How well do first-principles methods describe C22H12S (P21)?

Volume: calculated: r2SCAN+rVV10 9.4 Å³/atom | expt.: 9.98 Å³/atom (298 K, diffraction)